First-principles data

Formula; Space group; Case; experiment; Functional; Remark; Result
hexagonal NbZn2; No. 191; -; -; MACE-MPA-0 (machine-learned potential); -; "elastic constant C44 82.20 GPa; Poisson's ratio (Hill average) 0.276; longitudinal speed of sound in a polycrystal 5.325 km/s; transverse speed of sound in a polycrystal 2.963 km/s; elastic Debye temperature 396.1 K"
triclinic CdGa2Se3Te; No. 1; -; -; r²SCAN; -; "lattice constant a 5.881 Å; lattice constant b 5.979 Å; lattice constant c 6.848 Å; density 5.257 g/cm³; mean distance to the nearest neighbour 2.489 Å; mean distance from Ga to its 4 nearest neighbours 2.478 Å"
NbVC; P4/nmm; -; -; mBEEF; -; density of states within about 0.2 eV of the Fermi level 0.394 states/eV per atom
rhombohedral copper chromium diselenide; No. 160; -; volume = 18.89 Å³/atom (diffraction); GGA-PBEsol; -; volume 18.4 Å³/atom
trigonal InBNP; No. 156; under 10 GPa pressure; -; HSE; -; calculated band gap 0.88 eV
tetragonal LaVO4; I41/amd; -; LaVO4 (monoclinic monazite, P21/c): highest zone-centre phonon = 874.1 cm⁻¹ (powder, 300 K, Raman spectroscopy); r²SCAN; without LO-TO splitting; highest zone-center phonon 884 cm-1
orthorhombic Hg2MgSe2Te; No. 71; -; -; r²SCAN+rVV10; -; volume 24.1 Å³/atom
tetragonal CuTlGeS4; No. 82; lattice fixed to that of CuInGeS4; -; r²SCAN; -; lowest optical phonon at the zone centre (negative if imaginary) 70.45 cm⁻¹